Simulation summary

Calculations on AlB2-type B2Zr with DFT (PBEsol) (remark: without LO-TO splitting) yield a top zone-centre optical mode of 787 1/cm.
With DFT (PBEsol), we obtain for TaIrNiAl (P4mm) (remark: without LO-TO splitting) a top zone-centre optical mode of 341 1/cm.
With PET-OMAD-S (machine-learned potential), we obtain for hcp Os (at 3 GPa) (remark: without LO-TO splitting) a top zone-centre optical mode of 227 1/cm.
With DFT (PBEsol), we obtain for HfN3Nb2 (I4/mmm, tetragonal) a mean atomic volume of 10.8 Å3/atom.
With RPBE, we obtain for BaSi4 (I4/mmm) a mean atomic volume of 22.7 Å3/atom.
Calculations on ordered Mg0.5Cd0.5Se (R3m, rhombohedral) with PET-OMAD-S (machine-learned potential) yield an elastic constant C44 of 11.75 GPa, a νH of 0.377, an aggregate compressional wave velocity VP of 3.853 km/s, a polycrystalline transverse sound velocity of 1.712 km/s and a ΘD (elastic) of 191.4 K.
With DFT-LDA, we obtain for 1T-LiTiS2 (P-3m1) (+1.6% biaxial strain in the (11-20) plane) a mean density of states in a window of roughly ±0.2 eV centred on EF of 0.484 states/eV per atom, a mean magnitude of the group velocity on the Fermi surface of 3.927 10⁵ m/s, an energy relative to the unstrained structure of 3.726 meV atom⁻¹ and an avg. in-plane stress (+ = tension) of 2.548 GPa.
Calculations on Co2IrTa (P4/mmm, tetragonal) with DFT (PBE) yield a mean density of states in a window of roughly ±0.2 eV centred on EF of 0.763 states/eV per atom and a mean magnitude of the group velocity on the Fermi surface of 3.215 10⁵ m/s.
With r2SCAN meta-GGA, we obtain for AuCu3-type LuPt3 an enthalpy of formation of -1.12 eV per atom.
Calculations on ReW (Pm-3m, cubic) with DFT-LDA yield a computed Eg of 0.00 eV.
Calculations on K2Te (Fm-3m, cubic) (+2% uniaxial strain along [001]) with DFT (PBEsol) (remark: doubtful) yield a hole conductivity effective mass (directional harmonic mean) of 5.326 m0.
With DFT (PBE), we obtain for KTaO3 (Pm-3m) (-3.6% biaxial strain in the (001) plane) a computed lowest direct bandgap of 2.737 eV. As measured, unstrained KTaO3 (Pm-3m) has a smallest direct gap of 4.15 eV (295 K, spectroscopic ellipsometry).
With DFT (PBEsol), we obtain for RuZr (Pm-3m, cubic) (on the lattice of TiRu) a mean distance to the closest neighbouring atom of 2.637 Å and an average distance from the Zr site to its 8 nearest neighbors of 2.637 Å.
With r2SCAN meta-GGA, we obtain for β-O2Pb (P4_2/mnm, tetragonal) (at 3 GPa) a volumetric strain of -2.086 %.
With DFT-LDA, we obtain for ordered Mg0.5Zn0.5Se (P3m1, trigonal) an enthalpy of formation of -0.93 eV per atom.
Calculations on Al2InN3 (P3m1, trigonal) with DFT-LDA yield a computed Eg of 1.20 eV.
Calculations on antifluorite K2Se with PET-OMAD-S (machine-learned potential) yield a Hill shear modulus of 7.73 GPa, a Hill-averaged Young's modulus of 19.98 GPa, an elastic constant C11 of 27.57 GPa, an elastic constant C12 of 10.27 GPa, an elastic constant C44 of 7.17 GPa and a νH of 0.292.
With r2SCAN meta-GGA, we obtain for PtRuSi2Ti (I-4m2, tetragonal) (remark: without LO-TO splitting) a top zone-centre optical mode of 580 1/cm.
With r2SCAN meta-GGA, we obtain for Ga2AlP2N (I-4m2) an enthalpy of formation of -0.42 eV per atom.
Calculations on L11 CuPt (R-3m, rhombohedral) (+3% biaxial strain in the (0001) plane) with r2SCAN meta-GGA yield a mean magnitude of the group velocity on the Fermi surface of 6.731 10⁵ m/s, an intraband plasma frequency ωp (isotropic average) of 6.667 eV, an ab-plane unscreened plasma frequency of 7.482 eV, an intraband plasma frequency ωp (E ∥ c) of 4.624 eV, a ρ0λ averaged over transport directions of 8.742 10⁻¹⁶ Ω m² and a ρλ perpendicular to the c-axis of 6.893 10⁻¹⁶ Ω m².
Calculations on ordered Hg0.5Zn0.5Se (P3m1, trigonal) with PET-OMAD-S (machine-learned potential) yield an elastic constant C44 of 17.56 GPa, a νH of 0.344, an aggregate compressional wave velocity VP of 3.410 km/s, a polycrystalline transverse sound velocity of 1.661 km/s and a ΘD (elastic) of 188.9 K.
Calculations on cubic H2Lu with DFT (PBE) yield a mean density of states in a window of roughly ±0.2 eV centred on EF of 0.193 states/eV per atom and a mean magnitude of the group velocity on the Fermi surface of 7.218 10⁵ m/s.
With DFT (PBEsol), we obtain for L12 Ir3Zr an elastic constant C44 of 219.9 GPa, a νH of 0.265, an aggregate compressional wave velocity VP of 5.340 km/s, a polycrystalline transverse sound velocity of 3.021 km/s and a ΘD (elastic) of 403.8 K.
Calculations on ordered Nb0.5Ta0.5W (P4/mmm, tetragonal) with PET-OMAD-S (machine-learned potential) yield a mean atomic volume of 16.5 Å3/atom.